PET-OMat-S (machine-learned potential) run on TaMo2Cu2Al6 (Cm) finished: volume per atom = 15.0 Å^3/atom
r²SCAN run on Mo3InS3 (P63/m) finished: volume per atom = 20.8 Å^3/atom
TPSS run on strontium zirconium titanium oxide (Sr₂ZrTiO₆) (P4/mmm) (remark: doubtful) finished: CBM effective mass = 0.69 m0
GGA-PBEsol run on wurtzite InSb, ε_[11̄00] = -1.5%, uniaxial finished: volume per atom = 34.4 Å^3/atom; vs lab value: unstrained InSb (F-43m): volume = 33.85 Å³/atom (diffraction)
PW91 run on pyrargyrite (Ag3SbS3) (R3c), at 1 GPa finished: directional harmonic mean hole mass ⟨1/m_h*⟩⁻¹ = 0.499 m0
PBE+D3 run on lithium gallium oxide (LiGaO₂) (P4/mmm), ε_[001] = +1.6%, uniaxial (remark: doubtful) finished: directional harmonic mean hole mass ⟨1/m_h*⟩⁻¹ = 1.214 m0, strain energy per atom = 3.139 meV per atom, longitudinal stress in uniaxial tension (+) or compression (−) = 7.288 GPa
r²SCAN run on BaSr2Ti3O9 (P-3m1) (remark: doubtful: it includes the strain energy of another functional's geometry) finished: heat of formation = -3.46 eV/atom
GGA-PBEsol run on GeO₄Th (I4₁/amd) finished: volume per atom = 14.3 Å^3/atom; vs lab value: volume = 14.24 Å³/atom (diffraction)
GGA-PBE run on intermetallic Y₂GaSn₂Bi (Amm2) finished: average DOS within approximately ±0.2 eV of the Fermi level = 0.401 states/eV per atom
rVV10 run on α-GeSe (Pnma), -2% biaxial strain in the (100) plane finished: maximum distance from Ge to its first-shell neighbors = 2.624 Å, (100) out-of-plane strain = 0.917 %
GGA-PBEsol run on GeSiN2O (Cc), +1% uniaxial strain along [010] (remark: without LO-TO splitting) finished: highest phonon wavenumber at q = 0 (without LO–TO splitting) = 984 cm^-1
SevenNet-l3i5+D3(BJ) (machine-learned potential) run on GaInSSe (Pm), ε_[100] = +0.75%, uniaxial finished: strain energy per atom = 0.252 meV per atom, longitudinal stress in uniaxial tension (+) or compression (−) = 0.423 GPa
PBE+D3(BJ) run on beta-quartz O₂Si, +1% (0001) biaxial strain (remark: doubtful) finished: directional harmonic mean hole mass ⟨1/m_h*⟩⁻¹ = 3.158 m0
MACE-MPA-0 (machine-learned potential) run on sodium lithium iron arsenide (NaLiFe₂As₂) (P4mm) finished: heat of formation = -0.34 eV/atom
GGA-PBE run on cobalt silver aluminum antimonide (Co₂Ag₂AlSb) (P3m1) finished: calculated bandgap = 0.00 eV
GGA-PBE run on Al3GaN4 (P3m1), at 1.5 GPa finished: ΔV/V_0 = -0.779 %
GGA-PBE run on hafnium vanadium sulfide (HfVS₄), 2D form, +1.6% in-plane uniaxial strain perpendicular to the shortest lattice vector, other dimensions fixed finished: net magnetic moment μ = 0.17 μ_B/atom
MACE-MPA-0 (machine-learned potential) run on zinc oxide (ZnO) (F4̄3m) finished: isotropic aggregate V_P = 5.827 km/s, transverse wave speed c_T in a polycrystalline solid = 2.759 km/s, Debye temperature (elastic) = 399.1 K; vs lab value: ZnO (P63mc): longitudinal speed of sound = 5.96 km/s (Voigt-Reuss-Hill average of measured elastic constants); ZnO (wurtzite, P63mc): Debye temperature = 416 K (calorimetric, low-temperature limit); ZnO (zincite, P63mc): transverse speed of sound = 2.95 km/s
rev-vdW-DF2 run on Ge2SSe (R-3m) (remark: without LO-TO splitting) finished: highest phonon wavenumber at q = 0 (without LO–TO splitting) = 194 cm^-1
MACE-MPA-0 (machine-learned potential) run on intermetallic TiNi₂Al (Fm3̄m) (remark: without LO-TO splitting) finished: highest phonon wavenumber at q = 0 (without LO–TO splitting) = 289 cm^-1
GGA-PBE run on Pd3NiSb12 (R-3) finished: net magnetic moment μ = 0.00 μ_B/atom
MACE-MPA-0 (machine-learned potential) run on iron gallium oxide (Fe₂GaO₄) (Imma), +1% (100) biaxial strain finished: strain energy per atom = 1.563 meV per atom, half-trace of the in-plane stress tensor (compression negative) = 2.220 GPa
GW (G₀W₀@PBE) run on wurtzite AlN (P6₃mc) finished: calculated bandgap = 5.79 eV; vs lab value: band gap = 6.2 eV (wurtzite, 300 K, direct)
r²SCAN run on Ge₅Si₄Sn (I4̄), ε_[001] = -0.5%, uniaxial finished: lattice parameter a = 8.941 Å, length of lattice vector c = 5.627 Å, density = 4.387 g/cm^3, mean distance to the closest neighbouring atom = 2.421 Å, shortest Si nearest-neighbour distance = 2.397 Å, maximum distance from Si to its first-shell neighbors = 2.419 Å